First-principles data

Q: What does HSE06 give for TlFeF₆ (P3̄1c)?
A: The theoretical E_g (direct) is 4.50 eV and the theoretical band gap with SOC is 4.50 eV.

Q: What does HSE06 give for RbAgTiBr₆ (P312)?
A: The theoretical E_g (direct) is 2.08 eV and the theoretical band gap with SOC is 2.02 eV.

Q: What does r2SCAN+U give for TlPbFeF6 (P3)?
A: The theoretical E_g (direct) is 2.97 eV and the theoretical band gap with SOC is 2.90 eV.

Task: estimate the HSE06 result for AgGeF₅ (C2/c).
Answer: theoretical E_g (direct) 4.14 eV and theoretical band gap with SOC 4.03 eV

Task: estimate the GW (G0W0@r2SCAN) result for BaSr2Ti2O7 (I4/mmm).
Answer: theoretical E_g (direct) 3.90 eV, quasiparticle renormalization factor Z at the VBM 0.73, quasiparticle residue at the bottom of the conduction band 0.75, theoretical band gap with SOC 3.66 eV and theoretical lowest direct energy gap with spin–orbit effects 3.87 eV

Task: estimate the HSE06 result for K₂V₃O₈ fresnoite.
Answer: theoretical E_g (direct) 2.98 eV
Measurements on K2V3O8 (P4bm) find an optical gap of 0.5 eV (in the basal plane, ab-plane reflectance with Kramers-Kronig analysis).

Q: What does HSE06 give for Cs₄Br₃Cl (Cmmm)?
A: The theoretical E_g (direct) is 5.65 eV, the theoretical band gap with SOC is 5.48 eV and the theoretical lowest direct energy gap with spin–orbit effects is 5.48 eV.

Q: What does HSE06 give for Cs₃MoBr₇ (Cm)?
A: The theoretical E_g (direct) is 1.38 eV.